{"formula": "Co2 Fe1 Si1", "sg": "Fm-3m, no. 225", "experiment": "formation enthalpy = -154 kJ/mol (powder, 298 K, high-temperature direct synthesis calorimetry)", "xc": "BEEF-vdW, with its ensemble's spread", "formation energy from the elements [eV atom⁻¹]": -0.35}
{"formula": "thallium tetrathiophosphate (Tl3PS4)", "sg": "Pnma, no. 62", "xc": "r2SCAN", "formation energy from the elements [eV atom⁻¹]": -0.53}
{"formula": "CsCl-type ScRh", "experiment": "formation enthalpy = -189 kJ/mol (powder, direct synthesis calorimetry)", "xc": "vdW-DF3-opt2", "formation energy from the elements [eV atom⁻¹]": -1.04}
{"formula": "V2CAs", "sg": "P63/mmc", "xc": "SCAN", "formation energy from the elements [eV atom⁻¹]": -0.61}
{"formula": "tetragonal potassium borohydride", "experiment": "KBH4 (Fm-3m): formation enthalpy = -227.4 kJ/mol, or -0.3928 eV/atom (298 K)", "xc": "HSE06+D3", "formation energy from the elements [eV atom⁻¹]": -0.45}
{"formula": "Eu1 K1 P1 Se4", "sg": "P2_1/m, no. 11", "xc": "r²SCAN+rVV10", "formation energy from the elements [eV atom⁻¹]": -1.16}
{"formula": "cubic cesium hexabromostannate", "xc": "PBE", "formation energy from the elements [eV atom⁻¹]": -1.26}
{"formula": "ErPdSb", "sg": "F-43m", "xc": "LDA", "formation energy from the elements [eV atom⁻¹]": -1.18}
{"formula": "pyrite-type osmium diselenide", "experiment": "formation enthalpy = -136 kJ/mol, or -0.4698 eV/atom (powder, 298 K, torsion effusion decomposition pressures)", "xc": "PET-MAD (a learned potential that was trained on r²SCAN), at its own relaxed structure and not DFT's", "formation energy from the elements [eV atom⁻¹]": -0.29}
{"formula": "trirutile-type nickel tantalate", "xc": "r²SCAN+rVV10, corrected for spin-orbit coupling", "formation energy from the elements [eV atom⁻¹]": -2.73}
{"formula": "tetragonal pentatantalum trisilicide", "experiment": "formation enthalpy = -335 kJ/mol (298 K)", "xc": "AM05", "formation energy from the elements [eV atom⁻¹]": -0.70}
{"formula": "Ce1 Sn3", "sg": "Pm-3m, no. 221", "experiment": "formation enthalpy = -234.4 kJ/mol (powder, direct calorimetry)", "xc": "r²SCAN+D4", "formation energy from the elements [eV atom⁻¹]": -0.56}
{"formula": "cesium bismuth telluride (CsBi4Te6)", "sg": "C2/m, no. 12", "xc": "vdW-DF2", "formation energy from the elements [eV atom⁻¹]": -0.38}
{"formula": "bixbyite-type thulium(III) sulfide", "xc": "BEEF-vdW", "formation energy from the elements [eV atom⁻¹]": -2.12}
{"formula": "Magnéli phase V5O9", "sg": "P-1, no. 2", "experiment": "formation enthalpy = -3380.4 kJ/mol (298 K)", "xc": "LDA", "formation energy from the elements [eV atom⁻¹]": -2.69}
{"formula": "mullite-type Bi2Ga4O9", "xc": "SCAN", "formation energy from the elements [eV atom⁻¹]": -1.75}
{"formula": "O21 Pb4 Se6 V2", "sg": "Fdd2, no. 43", "xc": "PBE", "formation energy from the elements [eV atom⁻¹]": -1.25}
{"formula": "Gd1 Ni1", "sg": "Cmcm, no. 63", "experiment": "formation enthalpy = -60.6 kJ/mol, or -0.314 eV/atom (powder, direct synthesis calorimetry)", "xc": "rVV10", "formation energy from the elements [eV atom⁻¹]": -0.44}
{"formula": "orthorhombic zinc silicon nitride", "sg": "Pna2_1, no. 33", "xc": "HSEsol", "formation energy from the elements [eV atom⁻¹]": -0.99}
{"formula": "AuCu3-type YPd3", "experiment": "formation enthalpy = -316 kJ/mol (direct synthesis calorimetry)", "xc": "vdW-DF2", "formation energy from the elements [eV atom⁻¹]": -0.92}
{"formula": "sodium telluride (Na2Te)", "sg": "Fm-3m, no. 225", "experiment": "formation enthalpy = -349.4 kJ/mol (298 K)", "xc": "r²SCAN+rVV10", "formation energy from the elements [eV atom⁻¹]": -1.10}
{"formula": "calcite-type gallium borate", "xc": "r²SCAN+D3", "formation energy from the elements [eV atom⁻¹]": -2.38}
{"formula": "CsCuS6", "sg": "P-1", "xc": "optB86b-vdW", "formation energy from the elements [eV atom⁻¹]": -0.38}
{"formula": "α-K2Hg3Sn2S8", "xc": "HSE06", "formation energy from the elements [eV atom⁻¹]": -0.62}
{"formula": "cadmium metasilicate (CdSiO3)", "sg": "P2_1/c, no. 14", "experiment": "formation enthalpy = -1189 kJ/mol (monoclinic, 298 K)", "xc": "PET-OMat (a learned potential that was trained on PBE), at its own relaxed structure and not DFT's", "formation energy from the elements [eV atom⁻¹]": -2.12}
{"formula": "alpha-tungsten disilicide", "experiment": "formation enthalpy = -22 kcal/mol, or -0.318 eV/atom (C11 tetragonal)", "xc": "HSE06", "formation energy from the elements [eV atom⁻¹]": -0.37}
{"formula": "CrC6O6", "sg": "Pnma", "xc": "vdW-DF-cx", "formation energy from the elements [eV atom⁻¹]": -0.77}
{"formula": "gahnite (zinc aluminate)", "experiment": "formation enthalpy = -2067 kJ/mol (cubic)", "xc": "r²SCANh", "formation energy from the elements [eV atom⁻¹]": -2.93}
{"formula": "beryllium hexaaluminate (BeAl6O10)", "sg": "P2_1/c, no. 14", "experiment": "BeAl6O10 (phase not stated): formation enthalpy = -5619.1 kJ/mol (298 K)", "xc": "BEEF-vdW", "formation energy from the elements [eV atom⁻¹]": -3.00}
{"formula": "orthorhombic gadolinium manganite", "xc": "HSE06", "formation energy from the elements [eV atom⁻¹]": -2.79}
{"formula": "Au2HfAl", "sg": "Fm-3m", "xc": "optB88-vdW", "formation energy from the elements [eV atom⁻¹]": -0.52}
{"formula": "SrBi2O6", "sg": "P-31m", "xc": "vdW-DF3-opt2", "formation energy from the elements [eV atom⁻¹]": -1.50}